We ran DFT-r2SCAN on Ta2FeNiGe2 [P21/m] and found that its maximum atomic magnetic moment μ_max is 2.40 Bohr magnetons, its net magnetization is 0.00 T, its modulus of the electron spin polarization P(E_F) is 0.00 % and its energy gain of the FM state over the most stable alternative spin configuration is -16 meV per magnetic atom.
We ran DFT-r2SCAN on the (02-21) facet of ScHfVAl3 [R3m] and found that its specific surface energy is 1.8 J m⁻².
When the (01-15) facet of InF3 [R-3c] is calculated with r2SCAN+rVV10 (remark: about 1.0 eV less on a face of like energy), the semi-local DFT ionization potential (IP) is 11.28 eV and the electron affinity χ from a semilocal functional is 6.15 eV.
When AlSCl7 [Pc] is calculated with r2SCAN+rVV10, the theoretical density is 2.09 g cm⁻³, the ΔE vs. competing phases is -35 meV atom⁻¹ and the cohesive energy is 2.81 eV atom⁻¹.
We ran DFT-r2SCAN on the (100) surface of LaRhSi3 [I4mm] and found that its specific surface energy is 1.2 J m⁻².
We ran DFT-r2SCAN on a neutral vacant O site (VO) in Sr13Nd3Al8Ta8O48 [P1] (remark: 4f moments left out) and found that its vacancy-induced change in total magnetic moment is 3.02 Bohr magnetons.
When Ti12Ta6B36H [Cm] (no spin) is calculated with DFT-r2SCAN, the ΔE_f is -1.0 eV atom⁻¹.
When Rb2BaCr2O8 [R-3m] is calculated with G₀W₀@r2SCAN, the calculated E_g^QP (G₀W₀) is 5.62 eV.
When chalcopyrite BeSiAs2 is calculated with DFT-r2SCAN, the ΔE_f is -0.3 eV atom⁻¹.
We ran r2SCAN+U+rVV10 on the (211) facet of CuTcO4 [Pna21] and found that its specific surface energy is 0.3 J m⁻².
We ran r2SCAN+rVV10 on Ge17Te2 [R-3m] and found that its ΔE_f is 0.0 eV atom⁻¹.
When CaSiTeO6 [P312] is calculated with DFT-HSE06, the calculated lowest direct bandgap is 5.79 eV.
We ran r2SCAN+rVV10 on Na2Ba4C12H7 [P3m1] and found that its mean atomic volume is 15 Å3/atom.
We ran optB86b-vdW on AuSb16F47 [Cm] and found that its theoretical density is 4.81 g cm⁻³ and its ΔE vs. competing phases is 32 meV atom⁻¹.
When a neutral vacant Pr site (VPr) in Pr3CBr5 [C2/m] (Pr-rich) is calculated with r2SCAN+rVV10, the ΔE_f is 3.3 eV.
We ran DFT-r2SCAN on KSr2SmS4 [Cmmm] and found that its ΔE_f is -2.3 eV atom⁻¹.
Experimentally, La2TeO6 (P212121) has an optical gap of 4.3 eV (roughly, at an unstated temperature, from a diffuse-reflectance Tauc plot, on a powder). When La2TeO6 [P21] is calculated with DFT-HSE06, the calculated lowest direct bandgap is 5.03 eV and the calculated band gap in the presence of spin-orbit coupling is 5.02 eV.
In experiments on Lu2Ge2O7 (P41212), the volume is 12.43 Å³/atom (diffraction). When Lu2Ge2O7 [C2/m] is calculated with DFT-HSE06, the mean atomic volume is 14 Å3/atom.
We ran DFT-r2SCAN on the (110) surface of FeCoSi2 [P21] and found that its specific surface energy is 2.2 J m⁻².
When the (131) facet of ScNi4Si [Cmmm] (no spin) is calculated with DFT-PBEsol, the specific surface energy is 2.2 J m⁻².
When La3ThW6O24 [P1] is calculated with HSEsol, the magnetic moment is 0.0 Bohr magnetons per atom.
When Ba3SrSn2RuO10 [Cmmm] is calculated with DFT-r2SCAN, the mean atomic volume is 14 Å3/atom.
We ran DFT-PBEsol on Li2Ni2Ga2Si [R-3m] and found that its K_0 is 104 GPa.
When ZrIr2Pt [P4/mmm] is calculated with DFT-r2SCAN, the magnetic moment is 0.0 Bohr magnetons per atom.
When ZnAl6As4Se4 [I-42m] is calculated with r2SCAN+rVV10, the K_0 is 60 GPa.
When Be26PdS27 [F-43m] is calculated with DFT-r2SCAN (remark: the magnetic order is undecided), the magnetic moment is 0.0 Bohr magnetons per atom.
We ran r2SCAN+rVV10 on K2VSbSe2S3 [P21/m] and found that its mean atomic volume is 29 Å3/atom.
We ran DFT-r2SCAN on Na2Lu4Si9ON16 [Cm] and found that its r2SCAN electronic dielectric constant is 4.30.
We ran r2SCAN+U on AlCrSbO6 [P42nm] and found that its maximum atomic magnetic moment μ_max is 1.76 Bohr magnetons, its net magnetization is 0.00 T and its energy gain of the FM state over the most stable alternative spin configuration is -2 meV per magnetic atom.
We ran DFT-r2SCAN on CsBaBi2Ta3O12 [R-3m] and found that its K_0 is 50 GPa.
When Ga4Sb2O9 [Pbam] is calculated with DFT-HSE06, the calculated band gap E_g is 4.1 eV.
When rosiaite-type SrSb2O6 is calculated with DFT-HSE06, the calculated lowest direct bandgap is 5.06 eV.